Crystal & Space group & Method & Result & lab value \\
\hline
trigonal TaAsCl & P-3m1 & PBE+D3(BJ) & density of states within about 0.4 eV of the Fermi energy 0.439 states/eV per atom; energy relative to the P-6m2 ordering with 33% unlike pairs -14.88 meV per atom & - \\
rock salt InN & - & PBE & longitudinal wave speed c$_{L}$ in a polycrystal 5.869 km/s; v$_{t}$ (polycrystal) 3.390 km/s; elastic-constant Debye temperature T$_{D}$ 473.4 K & InN (P63mc): Debye temperature 660 K (calorimetric, fit over narrow temperature range, heat capacity Debye fit) \\
Mn2Te3O8 & C2/c & r2SCAN & magnetization M 0.0 μB per atom & - \\
Ni & - & PBEsol & V/N 10 Å³ per atom & volume 10.94 Å³/atom (diffraction) \\